YTeF (No. 194), uniaxial strain ε = +1.2% along [11-20] by GGA-PBEsol => volume 24 Å³ per atom
ordered Hf0.25Ti0.75Se2 (No. 12) by GFN1-xTB (tight binding) (remark: doubtful: it relaxed to a cell whose proportions differ from the given one's by over 8%) => volume 20 Å³ per atom
ZnNi2RhSc4 (No. 166) by SevenNet-0 (machine-learned potential) => volume 17 Å³ per atom
MnTiO3-II, P = 5 GPa by rigid-ion Morse (force field) => volume 10 Å³ per atom; vs experimental value: MnTiO3 (R-3) at ambient pressure: volume 10.89 Å³/atom (diffraction)
ordered Mg0.75Hg0.25TiN2 (No. 1) by GGA-PBEsol => volume 13 Å³ per atom
NbFePb2O6 (No. 225) by GGA-PBEsol (remark: not the ground state) => volume 13 Å³ per atom
Cu5Ir3Ti8 (No. 99) by SevenNet-0 (machine-learned potential) => volume 15 Å³ per atom
V2Nb5 (No. 139), -3.6% equibiaxial strain in (001) by SevenNet-l3i5 (machine-learned potential) => volume 17 Å³ per atom
wurtzite-derived Zn2PN3, uniaxial strain ε = +1.2% along [100] by HSE => volume 11 Å³ per atom
Ta2Si2CGe3 (No. 35) by GGA-PBEsol => volume 17 Å³ per atom
As2Ir2O7 (No. 227) by r²SCAN => volume 11 Å³ per atom
ordered Cs0.5Rb0.5NaSe0.5S0.5 (No. 5) by r²SCAN => volume 31 Å³ per atom
SnSrO3 (No. 74) by PET-MAD-S 1.6 (machine-learned potential) => volume 13 Å³ per atom; vs experimental value: SnSrO3 (Pnma): volume 13.13 Å³/atom (diffraction)
Ga3Co4Fe (No. 166), -2% equibiaxial strain in (0001) by GGA-PBEsol => volume 11 Å³ per atom
Cd6S2Se3Te (No. 6), uniaxial strain ε = +1.6% along [001] by GGA-PBEsol => volume 28 Å³ per atom
GaHgGd (No. 194) by GGA-PBEsol => volume 22 Å³ per atom
GeI3 (No. 148), +3% equibiaxial strain in (10-10) by r²SCAN+D3(BJ) => volume 45 Å³ per atom
B20 PtAl (P213), -0.8% uniaxial strain along [001] by MEAM (force field) => volume 14 Å³ per atom
ScNbRuIn (P4mm), +0.8% uniaxial strain along [100] by r²SCAN => volume 19 Å³ per atom
TaLuSe4 (No. 13) by PET-OMat-S (machine-learned potential) => volume 25 Å³ per atom
PbSnSSe (No. 59) by MS0 => volume 27 Å³ per atom
CrMnMoO6 (No. 149) by MACE-MPA-0 (machine-learned potential) (remark: not the ground state) => volume 11 Å³ per atom
InGaAsSb (P4/mmm) by HSE => volume 23 Å³ per atom
ordered Hf0.5Zr0.5PtPd2 (No. 123) by MACE-MPA-0 (machine-learned potential) => volume 16 Å³ per atom
CrMnAs2 (Pmn21), +1% biaxial strain in the (100) plane by MACE-MPA-0 (machine-learned potential) => volume 15 Å³ per atom
AlZn2Ni (No. 194) by GGA-PBEsol => volume 13 Å³ per atom
ordered W0.5Mo0.5Si2C3 (No. 156) by r²SCAN => volume 11 Å³ per atom
C16H6S6 (C2/c), at 1.5 GPa by PET-MAD-S 1.6+D3(BJ) (machine-learned potential) => volume 12 Å³ per atom; vs experimental value: C16H6S6 (C2/c) at ambient pressure: volume 12.73 Å³/atom (160 K, diffraction)
Co13Ti3 (No. 187), P = 8 GPa by r²SCAN (remark: doubtful) => volume 11 Å³ per atom
TiPb2O3F2 (No. 129) by SevenNet-l3i5 (machine-learned potential) => volume 15 Å³ per atom
Sn2GaFe5 (No. 123) by r²SCAN (remark: doubtful) => volume 14 Å³ per atom
MoTi3Si4 (No. 6), -1.5% equibiaxial strain in (001) by SevenNet-l3i5 (machine-learned potential) => volume 15 Å³ per atom